{"compound": "ScRbS2", "space_group": "R-3m", "method": "r²SCAN+rVV10", "energy to release solid elemental sulfur [eV per S atom]": 3.72, "mass of sulfur liberated in step 1 relative to initial sample mass [%]": 8.2}
{"compound": "YCoGeH2", "space_group": "P63/mmc", "method": "r2SCAN", "atomic volume [Å³/atom]": 11.6}
{"compound": "Li3BeF5", "space_group": "Pmn21", "method": "r2SCAN", "magnetic moment [Bohr magnetons per atom]": 0.00}
{"compound": "PtSr2O", "space_group": "R-3m", "method": "HSE06", "calculated smallest valence-to-conduction band separation at the same k-point [eV]": 1.28, "theoretical density [g/cc]": 7.18, "energy above the convex hull of competing phases [meV atom⁻¹]": 248}
{"compound": "Mo2VN3", "space_group": "P-6m2", "method": "r2SCAN", "theoretical density [g/cc]": 8.33, "E_coh [eV/atom]": 5.83, "DOS(EF) [per eV per atom]": 0.33}
{"compound": "WBaNa2O5", "space_group": "Ama2", "method": "r2SCAN", "theoretical density [g/cc]": 5.21, "energy above the convex hull of competing phases [meV atom⁻¹]": 68, "E_coh [eV/atom]": 5.39}
{"compound": "lithium thiogallate", "space_group": "P212121", "method": "HSE06", "calculated smallest valence-to-conduction band separation at the same k-point [eV]": 3.99, "experiment": "LiGaS2 (Pna21): band gap = 4.15 eV"}
{"compound": "AuCsS", "space_group": "Cmcm", "method": "HSE06", "calculated smallest valence-to-conduction band separation at the same k-point [eV]": 2.97}
{"compound": "NiCo2O5B", "space_group": "Pbam", "method": "r²SCAN+U", "calculated smallest valence-to-conduction band separation at the same k-point [eV]": 1.81}
{"compound": "SnAgP2Se6", "space_group": "C2", "method": "optB86b-vdW", "theoretical density [g/cc]": 5.01, "energy above the convex hull of competing phases [meV atom⁻¹]": 4, "DOS(EF) [per eV per atom]": 0.39}
{"compound": "NbNS", "space_group": "Pmmn", "method": "r²SCAN+D3", "atomic volume [Å³/atom]": 17.2}
{"compound": "CsLiCd3O4", "space_group": "Pm", "method": "r2SCAN", "atomic volume [Å³/atom]": 16.1}
{"compound": "FeNa4O2F3", "space_group": "P3m1", "method": "r²SCAN+U", "calculated VBM–CBM gap [eV]": 1.63}
{"compound": "NaGeCl3", "space_group": "R-3", "method": "G₀W₀@r²SCAN, before the exciton", "calculated G0W0 band gap without excitonic effects [eV]": 5.99}
{"compound": "sodium hexachlorotitanate", "space_group": "R-3", "method": "r²SCAN+rVV10", "theoretical density [g/cc]": 2.39, "energy above the convex hull of competing phases [meV atom⁻¹]": 14, "E_coh [eV/atom]": 3.66}
{"compound": "CdCe2N2Se2", "space_group": "P42/nmc", "method": "r²SCAN+rVV10", "theoretical density [g/cc]": 6.67, "energy above the convex hull of competing phases [meV atom⁻¹]": 13, "E_coh [eV/atom]": 5.15}
{"compound": "MgPt2Ga", "space_group": "P4/mmm", "method": "r2SCAN", "atomic volume [Å³/atom]": 14.9}
{"compound": "AlFeBi2O6", "space_group": "C2/m", "method": "r²SCAN+U", "site magnetic moment (max.) [μ_B]": 3.86, "saturation magnetization [T]": 0.00, "energy by which FM order is favored over the best competing order [meV per magnetic atom]": -131}
{"compound": "RbS", "space_group": "Pbam", "method": "r²SCAN+rVV10", "ΔEf [eV/atom]": -1.10}
{"compound": "LiAlB4", "space_group": "Immm", "method": "PBE", "theoretical density [g/cc]": 2.55, "energy above the convex hull of competing phases [meV atom⁻¹]": 68, "E_coh [eV/atom]": 5.13, "DOS(EF) [per eV per atom]": 0.21}
{"compound": "CdNi2HfSb2", "space_group": "R3m", "method": "PBEsol", "atomic volume [Å³/atom]": 18.8}
{"compound": "CuIrLaGe2", "space_group": "P4/nmm", "method": "PBE", "atomic volume [Å³/atom]": 19.0}
{"compound": "Ba3SbI3", "space_group": "Pm-3m", "method": "DD-r²SCANH with spin-orbit coupling", "calculated VBM–CBM gap [eV]": 1.76}
{"compound": "MAB phase manganese aluminum boride", "method": "r2SCAN", "atomic volume [Å³/atom]": 9.6, "experiment": "volume = 9.35 Å³/atom (diffraction)"}
{"compound": "MgNi3C", "space_group": "Pm-3m", "method": "PBEsol", "ΔEf [eV/atom]": -0.17}
{"compound": "Fe3MnW2", "space_group": "P63/mmc", "method": "r²SCAN with spin-orbit coupling in second variation", "orbital moment mL of the most magnetic atom calculated with r²SCAN [μ_B]": 0.008}
{"compound": "lead bismuth oxybromide", "space_group": "P4/mmm", "method": "r²SCAN+rVV10", "atomic volume [Å³/atom]": 20.2}
{"compound": "CdGd2Se4", "space_group": "Fd-3m", "method": "r2SCAN", "ΔEf [eV/atom]": -1.74}
{"compound": "WScGdO6", "space_group": "P321", "method": "r²SCAN+U", "remark": "the magnetic order is undecided", "site magnetic moment (max.) [μ_B]": 6.82, "saturation magnetization [T]": 0.71, "energy by which FM order is favored over the best competing order [meV per magnetic atom]": 0.0}
{"compound": "β-K2SO4-type barium orthosilicate", "method": "HSE06", "atomic volume [Å³/atom]": 16.0, "experiment": "volume = 15.84 Å³/atom (diffraction)"}
{"compound": "bismuth pentafluoride", "space_group": "Pmmn", "method": "r²SCAN+D4", "ΔEf [eV/atom]": -1.72}
{"compound": "AlZnV4Nb2", "space_group": "P4/mmm", "method": "r2SCAN", "elastic bulk modulus [GPa]": 138, "shear modulus μ [GPa]": 68, "tensile modulus [GPa]": 176}